{"compound": "SnPb2S3", "space_group": "I4/mmm, No. 139", "system": "-1.5% uniaxial strain parallel to [001]", "method": "DFT (PBE)", "E_strain [meV atom⁻¹]": 2.436, "σ (uniaxial, tension positive) [GPa]": -1.994}
{"compound": "Ge2Sb2Se2Te3", "space_group": "Cm, No. 8", "method": "DFT (PBE)", "a-axis lattice constant [angstrom]": 13.43, "b [angstrom]": 6.062, "c-axis lattice parameter [angstrom]": 9.284, "crystal density [g/cc]": 5.566, "mean nearest-neighbour distance [angstrom]": 2.727, "angle between the a and c axes of the conventional cell [°]": 132.8}
{"compound": "La2RuAlO6", "space_group": "I4/m, No. 87", "system": "biaxial ε∥ = +1.5%, (001) plane", "method": "DFT (PBEsol)", "net magnetic moment μ [μB/atom]": 0.10}
{"compound": "ZrSnO4", "space_group": "Cmmm", "system": "-3% biaxial strain in the (010) plane", "method": "DFT (PBE)", "volume [A^3/atom]": 12.1}
{"compound": "Nb2S3Se", "system": "sheet, +1.2% biaxial strain in its plane", "method": "DFT (PBEsol)", "mean nearest-neighbour distance [angstrom]": 2.484, "out-of-plane distance between the outermost atoms [angstrom]": 3.251, "d_min(Se–first shell) [angstrom]": 2.607, "longest Se bond length in the first coordination shell [angstrom]": 2.616}
{"compound": "Pt2Al3", "space_group": "P-3m1", "method": "r2SCAN meta-GGA", "a-axis lattice constant [angstrom]": 4.206, "c-axis lattice parameter [angstrom]": 5.194, "crystal density [g/cc]": 9.829, "mean nearest-neighbour distance [angstrom]": 2.513, "lab value": "a = 4.207, c = 5.173 Å (Ni2Al3 type, powder XRD with LaB6 standard); Pt2Al3 (phase not stated): density = 9.862 g/cm³ (phase stable below 1794 K, X-ray)"}
{"compound": "Ti2S3Se", "system": "sheet", "method": "PBEsol+SOC", "ionisation energy [eV]": 6.23}
{"compound": "AgCl", "space_group": "P6_3mc, No. 186", "method": "DFT (PBE)", "frequency of the lowest Γ-point optical mode (negative values denote imaginary frequencies) [cm-1]": 20.64}
{"compound": "CdFeOTe", "space_group": "Cmmm, No. 65", "method": "r2SCAN meta-GGA", "net magnetic moment μ [μB/atom]": 0.00}
{"compound": "CdHg3Br8", "space_group": "P-42m, No. 111", "method": "PBE+D3(BJ)", "computed min. direct gap [eV]": 1.491}
{"compound": "HfTi7Si8", "space_group": "Pmmm, No. 47", "system": "-1.6% uniaxial strain parallel to [010]", "method": "DFT (PBEsol)", "a-axis lattice constant [angstrom]": 3.664, "b [angstrom]": 7.492, "c-axis lattice parameter [angstrom]": 8.414, "crystal density [g/cc]": 5.308, "mean nearest-neighbour distance [angstrom]": 2.610, "d_min(Si–first shell) [angstrom]": 2.572}
{"compound": "W3PtS2Se6", "space_group": "P3m1", "system": "+4.5% shear strain between [1-100] and [0001]", "method": "r2SCAN meta-GGA", "computed energy band gap [eV]": 0.00}
{"compound": "hexagonal GdH3O3", "system": "biaxial ε∥ = +0.5%, (0001) plane", "method": "DFT (PBE)", "volume [A^3/atom]": 9.3, "lab value": "unstrained GdH3O3 (P63/m): volume = 9.00 Å³/atom (diffraction)"}
{"compound": "VTi3Si4", "space_group": "Pmmm", "system": "+1% biaxial strain in the (001) plane", "method": "DFT (PBE)", "density of states N(E) averaged over approximately EF ± 0.2 eV [states/eV per atom]": 0.645}
{"compound": "ZrSiO4", "space_group": "P2/c, No. 13", "method": "PET-MAD-S 1.6 (machine-learned potential)", "remark": "without LO-TO splitting", "highest optical phonon frequency at Γ [cm-1]": 943, "lab value": "ZrSiO4 (zircon, tetragonal, I41/amd): highest zone-centre phonon = 1008 cm⁻¹ (Raman spectroscopy)"}
{"compound": "TiCoAl2", "space_group": "R-3m, No. 166", "method": "DFT (PBE)", "density of states N(E) averaged over approximately EF ± 0.2 eV [states/eV per atom]": 1.138, "avg. Fermi velocity vF [10⁵ m/s]": 2.401, "spin polarisation near the Fermi level [%]": -23.63, "maximum spin magnetic moment on a single atom [μB]": 0.772, "directionally averaged bare plasma frequency [eV]": 4.033, "free-carrier plasma energy in the ab plane [eV]": 3.986}
{"compound": "Li4AuInSn2", "space_group": "R-3m", "method": "DFT (PBE)", "formation enthalpy [eV atom⁻¹]": -0.38}
{"compound": "MoS2", "system": "sheet, isotropic in-plane strain of +3.6%", "method": "DFT (PBE)", "mean nearest-neighbour distance [angstrom]": 2.442, "out-of-plane distance between the outermost atoms [angstrom]": 3.055, "d_min(Mo–first shell) [angstrom]": 2.442, "longest Mo bond length in the first coordination shell [angstrom]": 2.442}
{"compound": "TiTaRu2", "space_group": "P4/mmm, No. 123", "method": "r2SCAN meta-GGA", "volume [A^3/atom]": 15.0}
{"compound": "NbWFe2Ga4Ge4", "space_group": "I-42m, No. 121", "method": "DFT (PBEsol)", "remark": "not the ground state", "net magnetic moment μ [μB/atom]": 0.31}
{"compound": "Sn7Ge", "space_group": "P-43m", "system": "-0.75% biaxial strain in the (110) plane", "method": "PET-OMAD-S (machine-learned potential)", "volume [A^3/atom]": 32.9}
{"compound": "PbHgS2", "space_group": "P3m1", "method": "mBJ", "me* [m_0]": 0.31}
{"compound": "Zr2Ti2CoPt", "space_group": "C2/m, No. 12", "system": "biaxial ε∥ = -2%, (100) plane", "method": "EAM (force field)", "E_strain [meV atom⁻¹]": 7.423, "mean in-plane normal stress in the tension-positive convention [GPa]": -3.469}
{"compound": "WMo3Te8", "space_group": "Pmm2, No. 25", "system": "-2% uniaxial strain parallel to [001]", "method": "rev-vdW-DF2", "a-axis lattice constant [angstrom]": 3.551, "b [angstrom]": 14.13, "c-axis lattice parameter [angstrom]": 6.001, "crystal density [g/cc]": 8.230, "mean nearest-neighbour distance [angstrom]": 2.718, "d_min(Te–first shell) [angstrom]": 2.717}
{"compound": "SiGe", "space_group": "P6_3/mmc, No. 194", "method": "DFT (PBE)", "formation enthalpy [eV atom⁻¹]": 0.35}
{"compound": "SnSi4Ge5", "space_group": "I-4, No. 82", "system": "-1% uniaxial strain parallel to [001]", "method": "DFT (PBEsol)", "hole eff. mass (directional harmonic avg.) [m_0]": 0.132, "E_strain [meV atom⁻¹]": 0.700, "σ (uniaxial, tension positive) [GPa]": -0.957}
{"compound": "Bi2O2S", "space_group": "I4/mmm, No. 139", "method": "WC", "computed energy band gap [eV]": 0.70}
{"compound": "NbRuCoAl", "space_group": "P4mm, No. 99", "system": "biaxial ε∥ = -2.4%, (001) plane", "method": "SevenNet-0 (machine-learned potential)", "remark": "doubtful: it relaxed to a cell whose proportions differ from the given one's by over 8%", "volume [A^3/atom]": 13.7}
{"compound": "WMo4", "space_group": "I4/m", "system": "+1.5% biaxial strain in the (100) plane", "method": "DFT-LDA", "volume [A^3/atom]": 15.4}
{"compound": "BeZnO2", "space_group": "Pmn2_1, No. 31", "system": "(001) plane strained biaxially by -3%, remaining dimensions unchanged", "method": "HSE06@PBE", "computed energy band gap [eV]": 4.27}
{"compound": "Ag3LiS2", "space_group": "Ibam, No. 72", "method": "DFT (PBEsol)", "hole eff. mass (directional harmonic avg.) [m_0]": 0.475}
{"compound": "Ga2AlAs3", "space_group": "I-4m2, No. 119", "method": "GFN1-xTB (tight binding)", "volume [A^3/atom]": 23.2}